formula	symmetry	case	functional	remark	result	lab value
Al2 In1 N3	Imm2	-	r2SCAN+rVV10	doubtful	m_h* (harmonic average over directions) 1.305 m0	-
Al1 O3 Sc1	Cm	-	DFT-PBEsol	-	cell volume per atom 11.1 A^3/atom	Al1 O3 Sc1 (Pnma): volume 9.30 Å³/atom (diffraction)
Hf1 S1 Te1	-	two-dimensional structure, 180°-twisted bilayer, Te-on-S stacking	PBE+D3(BJ)	-	computed band gap 0.00 eV	-
Se1 Sn1 Te1	-	two-dimensional structure	PBE+D3(BJ)	doubtful	WF 5.27 eV	-
PdAuCu2Sn4	Pmm2	2 + 2 superlattice	PET-MAD-S 1.6 (machine-learned potential)	-	ΔH_f -0.12 eV atom⁻¹	-
Se4 Ti1 Zr1	P3̄m1	superlattice period 1 + 1	r2SCAN+rVV10	-	mean density of states in a window of roughly ±0.4 eV centred on E_F 0.193 states/eV per atom	-
ThAg2	P6/mmm	-	DFT (r2SCAN)	-	elastic tensor component C33 115.1 GPa; elastic tensor component C44 31.90 GPa; Poisson's ratio (Hill) 0.319; longitudinal wave speed c_L in a polycrystal 3.584 km/s; isotropic aggregate V_S 1.848 km/s; Debye temperature (elastic) 217.0 K	-
In1 Y2	P6₃/mmc	-	LAK	doubtful: it includes the strain energy of another functional's geometry	ΔH_f -0.45 eV atom⁻¹	-
Br1 P1 Zn2	-	two-dimensional structure, 180°-twisted bilayer, Br-on-P stacking	hybrid DFT (HSE06)	doubtful	ionization energy 4.75 eV	-
F2 Lu1 N1 P1 Sb1	Pmm2	superlattice period 1 + 1	DFT-PBEsol	doubtful	mean density of states in a window of roughly ±0.4 eV centred on E_F 0.224 states/eV per atom	-
CuPt-ordered InGaSb₂	-	-	DFT (r2SCAN)	-	cell volume per atom 32.1 A^3/atom	-
Ge1 Hf2 O8 Si1	Cmmm	superlattice period 1 + 1	SevenNet-l3i5 (machine-learned potential)	-	B_0 224 GPa	-
Al1 As4 Ga2 In1	P4̄m2	superlattice period 2 + 2	optB88-vdW	-	m_h* (harmonic average over directions) 0.072 m0	-
Sn1 Te2 Zn1	-	two-dimensional structure, 2L, θ = 180°, Te-over-hollow registry	r2SCAN+D3(BJ)	doubtful	electron affinity (EA) 5.59 eV	-
Al2 Cu1 S4	-	two-dimensional structure	DFT (LDA)	-	mean density of states in a window of roughly ±0.2 eV centred on E_F 0.361 states/eV per atom	-
Mg2 Se1 Te1	P4/mmm	superlattice period 1 + 1	DFT-PBE	-	Debye temperature (elastic) 320.9 K	-
Hf1 N2 Ti1	P6̄m2	-	RPBE	-	mean density of states in a window of roughly ±0.4 eV centred on E_F 0.265 states/eV per atom	-
Bi1 O6 Pb1 Sr1 Ta1	Cm	superlattice period 1 + 1	DFT-PBEsol	-	theoretical density 7.854 g/cm3; nearest-neighbor distance averaged over all atoms 2.083 Å; cell parameter a 6.289 Å; unit cell dimension b 6.451 Å; c-axis length 8.197 Å; β angle of the conventional unit cell 96.88 °	-
Hf1 O8 Si2 Ti1	Cmmm	superlattice period 2 + 2	AM05	-	effective mass of electrons 0.84 m0	-
Hf3CN	R32	-	DFT-PBE	-	computed band gap 0.00 eV	-
Fe2CoPt	Pmmm	-	DFT-PBEsol	-	cell parameter a 2.641 Å; unit cell dimension b 3.519 Å; c-axis length 5.239 Å; theoretical density 12.47 g/cm3; nearest-neighbor distance averaged over all atoms 2.496 Å; mean bond length at the Co site for 12-fold coordination 2.552 Å	-
Ba2F2BrCl	P21/m	2 + 2 superlattice	PET-MAD-S 1.6 (machine-learned potential)	-	isotropic shear modulus μ (Hill approximation) 19.11 GPa; E_VRH 49.72 GPa; Poisson's ratio (Hill) 0.301; longitudinal wave speed c_L in a polycrystal 3.724 km/s; isotropic aggregate V_S 1.988 km/s; Debye temperature (elastic) 227.6 K	-
PdNiSi2	Pmn21	-	DFT (LDA)	-	cell volume per atom 13.0 A^3/atom	-
Co1 Cu1 In1	P3m1	-	DFT-PBE	-	theoretical density 8.481 g/cm3; nearest-neighbor distance averaged over all atoms 2.588 Å; cell parameter a 2.921 Å; c-axis length 6.287 Å; mean bond length at the In site for 12-fold coordination 2.850 Å	-